Simulation summary

an estimate of Ce³⁺'s light (r2SCAN+U ΔSCF and a learned potential's force constants, scaled to measurement) gives Sr2Sc2O5 [C2/m] a predicted energy of the 5d–4f luminescence of Ce³⁺ of 2.37 eV.

an estimate of Ce³⁺'s light (r2SCAN+U ΔSCF and a learned potential's force constants, scaled to measurement) gives Cs3CaH5 [Immm] a predicted energy of the 5d–4f luminescence of Ce³⁺ of 1.85 eV.

an estimate of Ce³⁺'s light (r2SCAN+U ΔSCF and a learned potential's force constants, scaled to measurement) gives SrHfSiO5 [C2/c, no. 15] a predicted energy of the 5d–4f luminescence of Ce³⁺ of 3.39 eV.

an estimate of Ce³⁺'s light (r2SCAN+U ΔSCF and a learned potential's force constants, scaled to measurement) predicts that Y2HfO5 [Cmcm] has a predicted energy of the 5d–4f luminescence of Ce³⁺ of 2.58 eV.

an estimate of Ce³⁺'s light (r2SCAN+U ΔSCF and a learned potential's force constants, scaled to measurement) predicts that GdLu2Al5O12 [I41/acd] has a predicted energy of the 5d–4f luminescence of Ce³⁺ of 2.50 eV.

an estimate of Ce³⁺'s light (r2SCAN+U ΔSCF and a learned potential's force constants, scaled to measurement) predicts that Ba2MgS3 [Pnma, no. 62] has a predicted energy of the 5d–4f luminescence of Ce³⁺ of 2.87 eV.

an estimate of Ce³⁺'s light (PBEsol ΔSCF and a learned potential's force constants, scaled to measurement) gives Na2Li2Sr2CaSi2N6 [Cm, no. 8] a predicted energy of the 5d–4f luminescence of Ce³⁺ of 1.26 eV.

an estimate of Ce³⁺'s light (PBEsol ΔSCF and a learned potential's force constants, scaled to measurement) gives Cs2NaLaI6 [Fm-3m] a predicted energy of the 5d–4f luminescence of Ce³⁺ of 3.28 eV.

an estimate of Ce³⁺'s light (PBEsol ΔSCF and a learned potential's force constants, scaled to measurement) gives Y2BeB2O7 [P-42_1m, no. 113] a predicted energy of the 5d–4f luminescence of Ce³⁺ of 3.10 eV.

an estimate of Ce³⁺'s light (r2SCAN+U ΔSCF and a learned potential's force constants, scaled to measurement) predicts that Li2GdSiO3N [Cm, no. 8] has a predicted energy of the 5d–4f luminescence of Ce³⁺ of 2.92 eV.

an estimate of Ce³⁺'s light (r2SCAN+U ΔSCF and a learned potential's force constants, scaled to measurement) gives Ba3SbBO3 [P6_3/mmc, no. 194] a predicted energy of the 5d–4f luminescence of Ce³⁺ of 2.46 eV.

an estimate of Ce³⁺'s light (r2SCAN+U ΔSCF and a learned potential's force constants, scaled to measurement) gives Ba4Sr4Y4Al3SiO17N2F [Cm, no. 8] (site: Y2) a predicted energy of the 5d–4f luminescence of Ce³⁺ of 1.90 eV.

an estimate of Ce³⁺'s light (PBEsol ΔSCF and a learned potential's force constants, scaled to measurement) gives Sr2LaAlO5 [Pbcm] a predicted energy of the 5d–4f luminescence of Ce³⁺ of 2.60 eV.

an estimate of Ce³⁺'s light (PBEsol ΔSCF and a learned potential's force constants, scaled to measurement) gives Li4SrAl2N4 [P2_1/c, no. 14] a predicted energy of the 5d–4f luminescence of Ce³⁺ of 1.67 eV.

an estimate of Ce³⁺'s light (PBEsol ΔSCF and a learned potential's force constants, scaled to measurement) predicts that Li4BaSrCaSi2N6 [C2, no. 5] has a predicted energy of the 5d–4f luminescence of Ce³⁺ of 2.05 eV.

an estimate of Ce³⁺'s light (PBEsol ΔSCF and a learned potential's force constants, scaled to measurement) gives NaGdI4 [P2/m, no. 10] a predicted energy of the 5d–4f luminescence of Ce³⁺ of 2.82 eV.